Computed values

Within LDA, a two-dimensional structure of WVSe4 (biaxial strain ε∥ = +4%) is found to have an average DOS within approximately ±0.2 eV of the Fermi level of 0.615 states/eV per atom and a maximum local spin moment of 0.000 μB. Within PBEsol, HfGaN2F in P-6m2, hexagonal is found to have a cell parameter a of 3.385 Å, a unit cell dimension c of 6.060 Å, a crystal density of 8.154 g/cm3 and a nearest-neighbor distance averaged over all atoms of 1.966 Å. Experimentally, SnCdF6 (R-3) has a volume of 15.06 Å³/atom (diffraction). SnCdF6 in R-3, rhombohedral was studied in SevenNet-l3i5 (machine-learned potential), where its volume per atom equals 16.6 Å^3/atom. In experiments on Mg3As2 (cubic, Ia-3), the band gap is 2.6 eV. Within r2SCAN0, β-magnesium arsenide in P-3m1, trigonal is found to have a calculated band gap of 2.47 eV. Within PBEsol, Ni4GeSi3 in R3, rhombohedral (biaxial ε∥ = +1%, (0001) plane) is found to have an out-of-plane strain normal to (0001) of -1.077 %. Within PBE, ZnTaB4 in Pmmm, orthorhombic (remark: without LO-TO splitting) is found to have a highest phonon wavenumber at q = 0 (without LO–TO splitting) of 881 cm⁻¹. Ga4SbP3As2 in Cm, monoclinic (biaxial ε∥ = +1%, (001) plane) was studied in SevenNet-0 (machine-learned potential) (remark: doubtful: it relaxed to a cell whose proportions differ from the given one's by over 8%), where its energy difference ΔE with respect to the unstrained lattice equals 1.183 meV per atom and its average in-plane stress (tensile positive) equals 0.817 GPa. Within GFN1-xTB (tight binding), Ga7P5As2 in R3m is found to have a softest optical mode frequency at q = 0 (negative if unstable) of 34.53 cm⁻¹. Within PBEsol, cesium aluminate in Fd-3m, cubic is found to have a shear modulus (VRH average) of 47.17 GPa, a modulus of elasticity (Hill average) of 122.0 GPa, a stiffness matrix element C11 of 128.2 GPa, a stiffness matrix element C12 of 83.52 GPa and a stiffness matrix element C44 of 77.43 GPa. CdSiN2 in P3m1 (on the lattice of ZnSiN2) was studied in PET-OMAD-S (machine-learned potential), where its shear modulus (VRH average) equals 53.42 GPa, its modulus of elasticity (Hill average) equals 150.7 GPa, its stiffness matrix element C11 equals 306.1 GPa, its stiffness matrix element C12 equals 235.1 GPa, its stiffness matrix element C13 equals 224.5 GPa and its stiffness matrix element C33 equals 664.9 GPa. Experimentally, unstrained SiC (33R, R3m) has a = 3.073, c = 82.94 Å (hexagonal axes). Experimentally, unstrained SiC (6H, P63mc) has a density of 3.21 g/cm³ (calculated from cell, X-ray). Within PBEsol, 33R-SiC in R3m (+1.6% uniaxial strain along [0001]) is found to have a cell parameter a of 3.075 Å, a unit cell dimension c of 84.42 Å, a crystal density of 3.179 g/cm3, a nearest-neighbor distance averaged over all atoms of 1.889 Å, a minimum first-shell distance around C of 1.888 Å and a d_max from C to its first coordination shell of 1.916 Å. lanthanum aluminum germanide in P-6m2, hexagonal was studied in PBEsol (remark: doubtful), where its average DOS within approximately ±0.2 eV of the Fermi level equals 0.169 states/eV per atom. GeSi5 in C2/m, monoclinic (+2% uniaxial strain parallel to [010]) was studied in revPBE, where its calculated band gap equals 0.43 eV. Within PET-OMat-S (machine-learned potential), Mo2Hf4BN in P-3m1, trigonal is found to have a softest optical mode frequency at q = 0 (negative if unstable) of 19.67 cm⁻¹. Within Tersoff (force field), 4H-germanium (shear strain of +3.38% between the [1-100] and [0001] directions) is found to have an energy difference ΔE with respect to the unstrained lattice of 4.304 meV per atom and a tangential stress of 1.792 GPa. In4PBi3 in Amm2, orthorhombic (+1% uniaxial strain parallel to [010]) was studied in PBE, where its average DOS within approximately ±0.2 eV of the Fermi level equals 0.446 states/eV per atom. NbBiPb2O6 in I4/m, tetragonal was studied in PBEsol, where its E_f equals -1.72 eV per atom. Ru3Si in Fm-3m, cubic was studied in PBEsol (remark: doubtful: it includes the strain energy of another functional's geometry), where its E_f equals 0.03 eV per atom. In5P2As3 in Imm2, orthorhombic (biaxial ε∥ = +1.5%, (010) plane) was studied in PET-OMat-S (machine-learned potential), where its energy difference ΔE with respect to the unstrained lattice equals 4.199 meV per atom and its average in-plane stress (tensile positive) equals 1.545 GPa. YIn4N5 in I4/m (on the lattice of YSc4N5) was studied in PBE (remark: doubtful), where its hole conductivity effective mass (directional harmonic mean) equals 0.538 m0. TiRuBi2O6 in Pmm2, orthorhombic was studied in PET-OMat-S (machine-learned potential) (remark: without LO-TO splitting), where its highest phonon wavenumber at q = 0 (without LO–TO splitting) equals 669 cm⁻¹. Within CHGNet 0.3.0 (machine-learned potential), OsVNa2O6 in R-3, rhombohedral is found to have a volume per atom of 11.0 Å^3/atom. Within optB88-vdW, Ge2ZrTiO6 in R3m (+1.2% uniaxial strain along [0001]) is found to have a volume per atom of 13.5 Å^3/atom. NiRuGe4 in R-3m, rhombohedral was studied in PET-OMat-S (machine-learned potential), where its volume per atom equals 16.6 Å^3/atom.